Computed values

Task: estimate the r2SCAN, with independent particles result for Zr6RuAl2 [P-62m].
Answer: film's extinction coefficient k at 365 nm 2.81 and film's refractive index n at 365 nm 2.53

Task: estimate the r2SCAN result for ScNiGa₂ [No. 63].
Answer: resistivity at 300 K 19.5 μΩ cm

Task: estimate the HSE06 result for Ag4ZnP12 [P21] (temperature: 300).
Answer: lattice thermal conductivity in its best direction at 300 K by the Boltzmann equation in HSE06 1.46 W/(m K), mean lattice thermal conductivity with one isotope of each element at 300 K by the Boltzmann equation in HSE06 1.09 W/(m K), share of the heat-carrying phonons' scattering that is by four-phonon collisions at 300 K by the Boltzmann equation in HSE06 18.3 %, free path beyond which half of the heat is carried at 300 K by the Boltzmann equation in HSE06 27.7 nm, lattice thermal conductivity along a at 300 K by the Boltzmann equation in HSE06 0.67 W/(m K) and lattice thermal conductivity along b at 300 K by the Boltzmann equation in HSE06 1.23 W/(m K)

Task: estimate the r2SCAN result for Ti₅Sn₃ [No. 193].
Answer: spin polarisation of the current, negative for the minority spin 0.00 %, lowest plasma frequency of any direction 1.77 eV, highest plasma frequency of any direction 2.58 eV, resistivity times mean free path 26.8 10⁻¹⁶ Ω m², resistivity times mean free path, along the best axis 18.9 10⁻¹⁶ Ω m² and resistivity times mean free path, along the worst axis 33.8 10⁻¹⁶ Ω m²

Task: estimate the Boltzmann equation in PET-OMat, on a structure that the potential relaxed and DFT didn't result for CsGdO2 [P63/mmc] (temperature: 300).
Answer: share of the lattice thermal conductivity that is tunnelling between modes at 300 K by the Boltzmann equation in a learned potential 4.96 %, share of the heat-carrying phonons' scattering that is by four-phonon collisions at 300 K by the Boltzmann equation in a learned potential 11.3 %, free path beyond which half of the heat is carried at 300 K by the Boltzmann equation in a learned potential 15.6 nm, lattice thermal conductivity along a at 300 K by the Boltzmann equation in a learned potential 4.63 W/(m K), lattice thermal conductivity along b at 300 K by the Boltzmann equation in a learned potential 4.63 W/(m K) and lattice thermal conductivity along c at 300 K by the Boltzmann equation in a learned potential 2.62 W/(m K)

Task: estimate the r2SCAN+U+rVV10 result for Ca2Co2O5 [Pnma].
Answer: volume 11.8 Å³ per atom
In experiments on Ca2Co2O5 (Pbcm), the volume is 12.01 Å³/atom (300 K, diffraction).

Q: What does Meep, on r2SCAN give for BaSrCu₂As₂ [No. 164]?
A: The wire-grid extinction ratio at 365 nm is 20.8 dB and the wire-grid transmittance at 365 nm is 66 %.

Q: What does r2SCAN give for the (20-1) surface of Ni5Si3 [C2/c] (no spin)?
A: The surface energy is 1.93 J/m².

Task: estimate the r2SCAN result for Sc2Pt2GeTe [I-42d].
Answer: volume 20.6 Å³ per atom

Task: estimate the r2SCAN result for Sc₅Zr₄TiCo₅Ni₅As₁₀ [No. 160].
Answer: shear modulus 83 GPa and Young's modulus 209 GPa

Q: What does HSE06 give for VTe₄ [No. 124]?
A: The computed least direct gap is 0.64 eV.

Task: estimate the r2SCAN result for the (011̄3) face of KMg₂ScSe₂S₂ [No. 164].
Answer: surface energy 0.53 J/m²

Task: estimate the PBEsol result for Li2PdO2 [Immm].
Answer: formation energy -1.40 eV per atom

Task: estimate the r2SCAN result for breithauptite (NiSb).
Answer: bulk modulus 125 GPa

Q: What does r2SCAN give for Pd5Ag3Au4 [Pmm2]?
A: The volume is 16.3 Å³ per atom.

Task: estimate the r2SCAN result for the (001) face of Cs₃GaOS₂ [No. 14].
Answer: surface energy 0.27 J/m²